formula	space group	case	experimental value	method	remark	result
tetragonal spinel zinc manganese oxide	-	-	-	DFT (PBE)	the highest polar mode's	TO phonon at Γ 577 cm⁻¹
LiF (lithium fluoride)	Fm-3m	-	C44 63.6 GPa (single crystal)	DFT-LDA	-	elastic constant C33 159 GPa; elastic constant C44 68.7 GPa; elastic constant C66 68.7 GPa
demicheleite-(I) (BiSI)	Pnma	on the r2SCAN+rVV10 structure	smallest direct gap 1.63 eV (room-temperature photoluminescence peak)	mBJ	-	computed least direct gap 2.31 eV
cubic perovskite potassium trifluorocobaltate(II)	-	-	-	DFT-LDA	-	elastic constant C33 178 GPa; elastic constant C44 31.2 GPa; elastic constant C66 31.2 GPa